Compound; Symmetry; System; Functional; Volume [Å³ per atom]; measured
LiLaSiO4; I-4; -; HSE06; 12.3; -
BaF2 (barium fluoride); P4/nmm; -; r²SCAN; 18.1; BaF2 (Fm-3m): volume = 19.86 Å³/atom (diffraction)
La2AsO2; C2/m; -; HSE06; 22.4; -
Na2CaTiO4; P21/m; -; r2SCAN+U; 16.3; -
TaF3; P63/mmc; no spin; r2SCAN+rVV10; 14.7; -
NaCuAl2O4; P-3m1; -; r²SCAN; 9.7; -
Rb2Fe3S4; Ibam; -; r²SCAN; 22.9; -
KSCN; Cm; -; r²SCAN; 25.4; KSCN (Pbcm): volume = 20.93 Å³/atom (diffraction)
Mn3Cr2Se6; C2/m; -; r²SCAN; 20.3; -
Hf3WN3; P4/nmm; -; r²SCAN; 12.3; -
Rb2Cu4Se3; Fmmm; -; r2SCAN+rVV10; 27.4; -
KAu3Te2; P-3m1; -; r2SCAN+rVV10; 31.2; -
LuAuSi; P-6m2; -; r²SCAN; 19.4; -
cubic perovskite rubidium magnesium fluoride; Pm-3m; -; PBE; 14.1; -
CsRbAu2O2; Immm; -; r²SCAN; 25.6; -
Sr2PaP2; R-3m; -; PBE; 31.2; -
SrLaAl4; F-43m; -; r²SCAN; 22.8; -
Mg2MnCo3; P63/mmc; -; PBE; 13.4; -
TiTa2Os2; R-3m; -; PBE; 16.0; -
MoCl3·H2O; P-1; -; PBE; 21.7; -
Sc4Hf3Os9; Pm-3m; -; r²SCAN; 16.3; -
SrBiO2Cl; P4/mmm; -; r2SCAN+rVV10; 19.6; -
BaPr2MnS5; I4/mcm; -; r²SCAN; 24.3; volume = 23.84 Å³/atom (diffraction)
BeSe (beryllium selenide); P63mc; -; HSEsol; 16.8; -
RbAlC; C2/m; -; r2SCAN+rVV10; 23.2; -
MnSO4 (manganese(II) sulfate); I-42m; -; r2SCAN+U; 11.1; MnSO4 (Cmcm): volume = 12.09 Å³/atom (diffraction)
SrNiMnO4; P21/m; -; r²SCAN; 12.2; -
Au2Sc3F15; P-1; -; r2SCAN+rVV10; 17.8; -
Cr2WO6; P-31m; -; r²SCAN; 9.9; Cr2WO6 (P42/mnm): volume = 10.28 Å³/atom (diffraction)
BaSrTc2O6; P4/mmm; -; HSE06; 12.6; -
NbV2O6; P-31m; -; r²SCAN; 10.3; -
ScAl2CrO6; R3; -; r2SCAN+U; 9.5; -